Computed values

Task: estimate the DFT-LDA result for MgZnBiSbN<sub>4</sub> (Pc, monoclinic) (-1% biaxial strain in the (001) plane).
Answer: theoretical band gap 0.80 eV

Task: estimate the DFT (PBEsol) result for Ta<sub>3</sub>Nb<sub>2</sub>Rh (P4/mmm, tetragonal).
Answer: DOS within ~0.2 eV of E<sub>F</sub> 0.811 states/eV per atom

Task: estimate the DFT (PBEsol) result for Cd3Sn2SSe4 (R3m).
Answer: mean atomic volume 30.1 A^3/atom

Task: estimate the DFT (PBEsol) result for MnB2GeO6 (R-3) (spins alternating (10-10) planes).
Answer: magnetization M 0.00 Bohr magnetons per atom

Q: What does HSEsol give for Yb<sub>2</sub>PdAuSb<sub>2</sub> (P-4m2, tetragonal)?
A: The mean atomic volume is 24.2 A^3/atom.

Q: What does r2SCAN meta-GGA give for SrCoPdO<sub>6</sub> (P-31m, trigonal) (-2% uniaxial strain along [0001])?
A: The theoretical band gap is 0.00 eV.

Q: What does DFT (PBEsol) give for MoRu<sub>4</sub>Ge<sub>3</sub> (I4/mmm, tetragonal) (remark: doubtful)?
A: The spin polarisation in the vicinity of the Fermi level is 31.93 %.

Q: What does DFT-LDA give for C11b Cr2Al (I4/mmm) (+1% uniaxial strain along [100])?
A: The DOS within ~0.2 eV of E<sub>F</sub> is 0.874 states/eV per atom and the ⟨v<sub>F</sub>⟩ is 2.678 10⁵ m/s.

Q: What does TASK give for ordered SiS<sub>1.5</sub>Se<sub>0.5</sub> (P1, triclinic) (Cm order)?
A: The theoretical band gap is 3.92 eV.

Task: estimate the MACE-MPA-0 (machine-learned potential) result for YZr<sub>2</sub>Co<sub>3</sub> (P4/mmm, tetragonal).
Answer: c<sub>44</sub> 26.36 GPa, Poisson's ratio from the Hill-averaged bulk and shear moduli 0.344, polycrystalline longitudinal sound velocity 4.752 km/s, transverse elastic wave velocity in the polycrystal 2.319 km/s and Debye temperature from elastic wave velocities 300.5 K

In experiments on Fe5B2Si (I4/mcm), a = 5.54, c = 10.32 Å (Cr5B3 type).
Q: What does r2SCAN meta-GGA give for Fe<sub>5</sub>B<sub>2</sub>Si (I4/mcm, tetragonal)?
A: The a is 5.546 Å, the c is 10.27 Å, the crystallographic density D<sub>x</sub> is 6.914 g/cm3, the average nearest-neighbor distance is 2.106 Å, the minimum first-shell coordination distance d<sub>min</sub> of B is 1.843 Å and the longest B–neighbour distance in the first coordination sphere is 2.219 Å.

Q: What does HSE06 hybrid DFT give for thoreaulite (Ta<sub>2</sub>SnO<sub>6</sub>)?
A: The minimum first-shell coordination distance d<sub>min</sub> of O is 1.865 Å and the longest O–neighbour distance in the first coordination sphere is 2.144 Å.

Q: What does MACE-MPA-0 (machine-learned potential) give for MnSnF6 (P-1)?
A: The bulk modulus B is 27 GPa.

Q: What does PBEsol+D3(BJ) give for krypton (Im-3m, cubic)?
A: The mean atomic volume is 46.9 A^3/atom.

As measured, unstrained LiO (hexagonal, P63/mmc) has a density of 2.31 g/cm³ (298 K). As measured, unstrained LiO (P63/mmc) has a = 3.164, c = 7.724 Å (diffraction).
Task: estimate the HSE06 hybrid DFT result for hexagonal lithium peroxide (P6<sub>3</sub>/mmc, hexagonal) (-0.75% uniaxial strain along [1-100]).
Answer: a 3.104 Å, c 7.615 Å, crystallographic density D<sub>x</sub> 2.386 g/cm3, average nearest-neighbor distance 1.768 Å, minimum first-shell coordination distance d<sub>min</sub> of Li 1.944 Å and longest Li–neighbour distance in the first coordination sphere 2.140 Å

In experiments on WCo3 (P63/mmc), the volume is 11.69 Å³/atom (diffraction).
Task: estimate the SevenNet-l3i5 (machine-learned potential) result for WCo3 (R-3m).
Answer: mean atomic volume 11.6 A^3/atom

Q: What does rVV10 give for CmPt<sub>2</sub> (Fd-3m, cubic) (-0.5% uniaxial strain along [111])?
A: The DOS within ~0.2 eV of E<sub>F</sub> is 0.482 states/eV per atom, the spin polarisation in the vicinity of the Fermi level is -1.21 % and the highest spin magnetic moment among all atomic sites is 6.707 Bohr magnetons.

In experiments on C6H4BrNO (P21), a = 6.436, b = 3.837, c = 12.878 Å (single crystal, 100 K, single-crystal diffraction, on the paper's own axes).
Task: estimate the HSE06+D3 result for C6H4BrNO (P21) (at 4 GPa).
Answer: a 6.539 Å, lattice constant b 3.663 Å, c 11.32 Å, crystallographic density D<sub>x</sub> 2.386 g/cm3, average nearest-neighbor distance 1.208 Å and minimum first-shell coordination distance d<sub>min</sub> of C 1.076 Å

Task: estimate the r2SCAN meta-GGA result for Mn<sub>2</sub>W<sub>5</sub> (C2/m, monoclinic).
Answer: theoretical band gap 0.00 eV

Q: What does DFT (PBEsol) give for cesium hexafluoroosmate(V) (R-3m, rhombohedral) (remark: doubtful)?
A: The orientationally averaged effective hole mass (harmonic average) is 8.928 m0.

Task: estimate the HSE06@PBE result for Sn<sub>2</sub>Ge<sub>2</sub>SeTe<sub>3</sub> (Cm, monoclinic).
Answer: theoretical band gap 0.67 eV

Task: estimate the DFT (PBEsol) result for CaPtSi<sub>3</sub> (Cmmm, orthorhombic) (remark: without LO-TO splitting).
Answer: highest optical phonon frequency at Γ 482 cm⁻¹

Task: estimate the PBEsol+DMFT result for Mo<sub>2</sub>SnB (R3m, rhombohedral).
Answer: highest long-lived on-site d-electron moment in the paramagnetic (PM) phase 0.109 Bohr magnetons, largest instantaneous d-shell magnetic moment 1.742 Bohr magnetons and quasiparticle mass enhancement 1.099

Task: estimate the DFT-LDA result for NaBi<sub>2</sub>TaO<sub>6</sub> (R3, rhombohedral) (R3 order with 50% unlike pairs) (remark: doubtful: it includes the strain energy of another functional's geometry).
Answer: ΔE<sub>f</sub> -2.27 eV per atom

Q: What does MS1 give for SrMgSn2O6 (R3)?
A: The orientationally averaged effective hole mass (harmonic average) is 3.236 m0.

Q: What does DFT (PBEsol) give for Zn<sub>2</sub>Zr<sub>3</sub>O<sub>8</sub> (C2/m, monoclinic)?
A: The orientationally averaged effective hole mass (harmonic average) is 1.452 m0.

Q: What does PET-OMAD-S+D3(BJ) (machine-learned potential) give for BiSb<sub>5</sub>Te<sub>9</sub> (P3m1, trigonal)?
A: The softest optical mode frequency at q = 0 (negative if unstable) is 23.08 cm⁻¹.

Task: estimate the HSE06 hybrid DFT result for BaZrSnO5 (C2/c).
Answer: theoretical direct band gap 4.205 eV and median energy of optical transitions 10.32 eV

Q: What does r2SCAN meta-GGA give for Hf<sub>3</sub>TiC<sub>2</sub>S<sub>2</sub> (P-3m1, trigonal) (+2.4% biaxial strain in the (0001) plane)?
A: The ε<sub>zz</sub> (z normal to the (0001) plane) is -1.405 %.

Q: What does rVV10 give for Hf<sub>2</sub>MnFeIr<sub>2</sub>Al<sub>2</sub> (P-4m2, tetragonal)?
A: The softest optical mode frequency at q = 0 (negative if unstable) is 98.27 cm⁻¹.

Task: estimate the HSE06 hybrid DFT result for BaPbNCl (Pmm2, orthorhombic).
Answer: DOS within ~0.2 eV of E<sub>F</sub> 0.169 states/eV per atom and ⟨v<sub>F</sub>⟩ 3.158 10⁵ m/s

Q: What does BEEF-vdW give for Ba3Zn2Sn2Pb2 (Cm)?
A: The ΔE<sub>f</sub> is -0.49 eV per atom.